Computed values

Within DFT (PBEsol), Sr₂SnTiO₆ (space group Fm3̄m, cubic) is found to have a ΔE relative to P4/mmm of -11.75 meV/atom.
Al (at 16 GPa) was studied in AM05, where its volume per atom equals 14.0 A^3/atom. Experiment gives Al (Fm-3m) at ambient pressure a volume of 16.60 Å³/atom (diffraction).
Within PET-MAD-S 1.6 (machine-learned potential), Hg2AsI (space group R-3m) is found to have an elastic stiffness constant C44 of 7.31 GPa, a Voigt-Reuss-Hill Poisson ratio ν_VRH of 0.437, a polycrystalline longitudinal sound velocity of 2.359 km s⁻¹, an aggregate shear-wave velocity VS of 0.791 km s⁻¹ and a θD from the mean sound velocity of 88.47 K.
B2 AlPt (space group Pm-3m) was studied in LAK, where its electronic density of states near the Fermi level (within about 0.2 eV) equals 0.307 states/eV per atom and its mean magnitude of the group velocity on the Fermi surface equals 10.85 10⁵ m/s.
Y₃Sc₂AlN₆ (space group Cm, monoclinic) was studied in PET-MAD-S 1.6 (machine-learned potential), where its minimum optical phonon frequency ω_min at the Γ point (imaginary modes negative) equals 111.8 cm^-1.
LaTa₃O₉ (space group C2/m, monoclinic) (+0.8% uniaxial strain along [001]) was studied in DFT (PBEsol) (remark: doubtful), where its mh* (harmonic average over directions) equals 1.633 m₀.
cubic perovskite BaTiO₃ was studied in r2SCAN meta-GGA (remark: doubtful), where its mh* (harmonic average over directions) equals 1.191 m₀.
HfPtS₂Se₂ (space group P2/m, monoclinic) was studied in rev-vdW-DF2, where its theoretical band gap Eg equals 0.46 eV.
PdNi (space group Fd3̄m, cubic) was studied in DFT (PBEsol), where its volume per atom equals 12.7 A^3/atom.
Mg₅ZnO₆ (space group P31m, trigonal) (+1% biaxial strain in the (10-10) plane) was studied in rigid-ion Morse (force field), where its volume per atom equals 12.1 A^3/atom.
Within DFT (PBEsol), Ga₂AlN₃ (space group I4̄m2, tetragonal) is found to have a bulk modulus B0 of 193 GPa.
Si3Ge5 (space group Pmm2) (-0.75% biaxial strain in the (100) plane) was studied in GFN1-xTB (tight binding) (remark: without LO-TO splitting), where its ω_max(Γ) equals 415 cm^-1.
Within revPBE, MgTiO₃ (space group C2/m, monoclinic) (remark: doubtful: it includes the strain energy of another functional's geometry) is found to have an E_f of -2.75 eV/atom. When MgTiO3 (R-3) is measured, the formation enthalpy is -1572 kJ/mol (powder, 298 K, quoted from thermochemical tables).
Within SCAN, Sn (space group Pm3̄m, cubic) is found to have a mean magnitude of the group velocity on the Fermi surface of 13.77 10⁵ m/s.
Within GW (G0W0@PBE), ordered Ge₀.₇₅Si₀.₂₅O₂ (space group Immm, orthorhombic) (-3.6% uniaxial strain along [100]) is found to have a theoretical direct band gap of 4.565 eV.
Within DFT (PBE), Cs2Ba3Sr3 (space group R3m) (-2% uniaxial strain along [0001]) is found to have a volume per atom of 65.9 A^3/atom.